DFT results

FeTeCl7 in P1 (at 2 GPa) was studied in r²SCAN+D3(BJ) (remark: doubtful), where its electron effective mass equals 5.02 electron masses.
Sr12Ag2InGa in Cmmm was studied in PBEsol, where its density of states within about 0.4 eV of the Fermi level equals 0.955 states/eV per atom.
Ag2SnGeSi2P6 in P1 (P1-ordered, unlike-pair fraction 71%) was studied in PBEsol, where its volume equals 20.7 Å³ per atom.
V2WO8 in P1 was studied in rMGGAC, where its calculated smallest direct gap equals 1.875 eV.
MgAl in C2/m (fixed MgGa cell) was studied in MS0 (remark: doubtful), where its mean Fermi velocity equals 10.76 10⁵ m/s.
Within HSE06, Pt7Co in Fm-3m (remark: doubtful) is found to have a longitudinal speed of sound in a polycrystal of 4.431 km/s, a transverse speed of sound in a polycrystal of 2.248 km/s and an elastic Debye temperature of 304.7 K.
MgH12TeO9 in R3 was studied in r2SCAN, where its formation energy equals -1.26 eV per atom.
Ta3MgN in Cmcm was studied in SOGGA11 (remark: doubtful: it includes the strain energy of another functional's geometry), where its formation energy equals -0.43 eV per atom.
VNbFe4 in F-43m was studied in SCAN (remark: doubtful: the cells may be in different spin or electronic states, so their differences needn't come from the stated change), where its density of states within about 0.2 eV of the Fermi level equals 0.715 states/eV per atom, its spin polarisation near the Fermi level equals 28.65 % and its largest spin moment on one atom equals 2.277 μB.
Within HSE06, SrPb2As2 in P-3m1 is found to have a calculated smallest direct gap of 0.845 eV.
Within r2SCAN, Hf2Cu2SnSiAs2 in P-4m2 is found to have a density of states within about 0.2 eV of the Fermi level of 0.146 states/eV per atom, a shear modulus (Hill average) of 69.82 GPa, a Young's modulus (Hill average) of 176.7 GPa, an elastic constant C11 of 235.1 GPa, an elastic constant C12 of 85.73 GPa and an elastic constant C13 of 80.86 GPa.
Within rVV10, ReWS3Se in P3m1 is found to have a bulk modulus of 49 GPa.
Within r²SCAN-L, InGaAs2 in R-3m is found to have a density of states within about 0.2 eV of the Fermi level of 0.566 states/eV per atom and a mean Fermi velocity of 7.230 10⁵ m/s.
Zr3Ta4C7 in R3m (-4.5% biaxial strain in the (0001) plane) was studied in r2SCAN, where its strain normal to the (0001) plane equals 2.875 %.
As measured, unstrained Sn2Cu5S7 (C2) has a volume of 19.59 Å³/atom (293 K, diffraction). Sn2Cu5S7 in C2 (-1.2% biaxial strain in the (100) plane) was studied in r2SCAN, where its volume equals 19.3 Å³ per atom.
Within PBEsol, ZnBiP in P3m1 is found to have a density of states within about 0.2 eV of the Fermi level of 0.375 states/eV per atom and a mean Fermi velocity of 8.151 10⁵ m/s.